{"formula": "K2NiF4-type CdCl4Cs2", "xc": "vdW-DF2", "volume [Å³ per atom]": 36.4, "lab value": "volume = 33.36 Å³/atom (diffraction)"}
{"formula": "wurtzite MgSe", "sg": "P6_3mc", "xc": "GGA-PBEsol", "volume [Å³ per atom]": 26.1}
{"formula": "rhombohedral Sb", "sg": "R-3m", "xc": "vdW-DF-cx", "volume [Å³ per atom]": 31.1, "lab value": "volume = 29.99 Å³/atom (78 K, diffraction)"}
{"formula": "Al3PSb2", "sg": "I-4m2", "xc": "PET-MAD-S 1.6+D3(BJ) (machine-learned potential)", "volume [Å³ per atom]": 25.9}
{"formula": "orthorhombic B2Os", "case": "+2.4% equibiaxial strain in (010)", "xc": "GGA-PBE", "volume [Å³ per atom]": 9.6, "lab value": "unstrained B2Os (Pmmn): volume = 9.18 Å³/atom (diffraction)"}
{"formula": "CHfW", "sg": "P3m1", "xc": "SevenNet-0 (machine-learned potential)", "volume [Å³ per atom]": 14.3}
{"formula": "tetragonal C2Y", "sg": "I4/mmm", "case": "P = 12 GPa", "xc": "r2SCAN meta-GGA", "volume [Å³ per atom]": 12.8, "lab value": "C2Y (I4/mmm) at ambient pressure: volume = 13.95 Å³/atom (diffraction)"}
{"formula": "HfNi2Si2", "sg": "I4/mmm", "xc": "rSCAN", "volume [Å³ per atom]": 13.3}